First-principles data

Calculations on beta-trisilicon tetranitride with HSE06@PBE yield a theoretical widest gap in the density of states around E$_{F}$ of 5.799 eV and a theoretical gap between the highest occupied and lowest unoccupied levels of 5.799 eV. Measurements on Si3N4 (amorphous) find a band gap of 5.0 eV (298 K). With LDA, we obtain for a hexagonal ZrMoN$_{2}$(11-20) slab [P-6m2, no. 187] (slab thickness = 6.0 Å) a WF of 3.49 eV. With r²SCAN, we obtain for tetragonal VNbO$_{4}$ [I4$_{1}$md, no. 109] a maximum local spin moment of 1.467 μB. Calculations on Zn substituting for In (6-fold site) in AgIn5S8 [F-43m] (20% Zn) with GGA-PBEsol yield an average DOS within approximately ±0.4 eV of the Fermi level of 0.310 states/eV per atom. Calculations on a sheet of Sn$_{2}$Ge$_{2}$TeSe$_{3}$ with r²SCAN (remark: doubtful: it includes the strain energy of another functional's geometry) yield an alloy formation energy referenced to the corresponding SnGeSe$_{2}$ and SnGeTe$_{2}$ sheets of 25.26 meV per atom. Calculations on Al3InN4 [C2/m] with GGA-PBEsol yield an average volume per atom of 9.3 Å^3/atom. Calculations on the (100) face of orthorhombic HfO$_{2}$ (hafnium(IV) oxide) [Pca2$_{1}$, no. 29] (slab thickness = 5.2 Å) with LDA (remark: doubtful: a label or description may not fit the structure that was computed) yield an electron affinity (EA) of 3.68 eV. When HfO2 (phase not stated) is measured, the electron affinity is 2.5 eV. Calculations on a neutral Ge vacancy in WGeSi [Cmmm] (36-atom cell, from the pure elements) with GGA-PBEsol yield a ΔE$_{f}$ of 1.48 eV. With GGA-PBEsol, we obtain for Fe2P-type Pt$_{2}$Ge an average DOS within approximately ±0.4 eV of the Fermi level of 0.226 states/eV per atom. With r2SCAN+D3(BJ), we obtain for v$_\text{Mo}^{0}$ in trigonal NbMoSe$_{3}$Te [P3m1, no. 156] (24-atom supercell) an average DOS within approximately ±0.4 eV of the Fermi level of 0.761 states/eV per atom. With PBE+D3(BJ), we obtain for a neutral S-on-Ga antisite in beta-GaS [P63/mmc] (32-atom cell, S-rich) a ΔE$_{f}$ of 1.11 eV. With GGA-PBE, we obtain for orthorhombic CsCNS [Pnma, no. 62] an average volume per atom of 28.8 Å^3/atom. In experiments on it, the volume is 26.31 Å³/atom (diffraction). Calculations on v$_\text{B}^{0}$ (site 1 of 2) in orthorhombic LiB$_{4}$Ge [Pmmm, no. 47] (24-atom supercell) with GGA-PBE yield an average DOS within approximately ±0.4 eV of the Fermi level of 0.203 states/eV per atom. With GGA-PBEsol, we obtain for v$_\text{Zn}^{0}$ (site 1 of 2) in tetragonal ordered Mg$_{0.4}$Zn$_{0.6}$O [I-4m2, no. 119] (50-atom supercell) a total spin moment m$_{s}$ of the cell of 1.967 μB and a maximum local spin moment of 0.224 μB. Calculations on W$_\text{Ti}^{0}$ in hexagonal TiW$_{2}$CN$_{2}$ [P-6m2, no. 187] (24-atom supercell, elemental reference states) with GGA-PBE (remark: doubtful: it includes the strain energy of another functional's geometry) yield a ΔE$_{f}$ of 2.29 eV. Calculations on monoclinic SnPb$_{5}$S$_{4}$Se$_{2}$ [P2/m, no. 10] with AM05 yield a theoretical gap between the highest occupied and lowest unoccupied levels of 0.018 eV. With PBE+D3(BJ), we obtain for Cl$_\text{S}$ (next to 3 Mo) in hexagonal TiMoS$_{4}$ [P-6m2, no. 187] (with 6.25% chlorine) an average DOS within approximately ±0.4 eV of the Fermi level of 0.248 states/eV per atom. With PET-MAD-S 1.6 (machine-learned potential), we obtain for cubic scandium dodecaboride an average volume per atom of 7.8 Å^3/atom. Measurements on ScB12 (Fm-3m) find a volume of 7.80 Å³/atom (diffraction). With AM05, we obtain for C substituting for N (next to 3 Si) in Ge3Si3N8 [R3] (1 in 16) a total spin moment m$_{s}$ of the cell of 1 μB and a maximum local spin moment of 0.328 μB. Calculations on Te$_\text{As}$ in tetragonal Ba$_{2}$Mn$_{3}$As$_{2}$O$_{2}$ [I-4m2, no. 119] (1 in every 8 substituted) with GGA-PBEsol yield an average DOS within approximately ±0.4 eV of the Fermi level of 0.419 states/eV per atom, a total spin moment m$_{s}$ of the cell of 16.02 μB and a maximum local spin moment of 3.412 μB. With LAK, we obtain for monoclinic Pd$_{2}$Ni$_{2}$AuIn$_{5}$ [Pm, no. 6] an average DOS within approximately ±0.4 eV of the Fermi level of 0.422 states/eV per atom. With rSCAN, we obtain for orthorhombic Ge$_{2}$PBr [Pmn2$_{1}$, no. 31] a theoretical direct band gap of 1.379 eV. With GGA-PBE, we obtain for an orthorhombic ordered NiGe$_{0.5}$Si$_{0.5}$(010) slab [Pmc2$_{1}$, no. 26] (slab thickness = 5.6 Å) an average DOS within approximately ±0.2 eV of the Fermi level of 0.641 states/eV per atom. Calculations on chalcopyrite BeSiAs2 [I-42d] with GGA-PBEsol yield an average volume per atom of 18.8 Å^3/atom.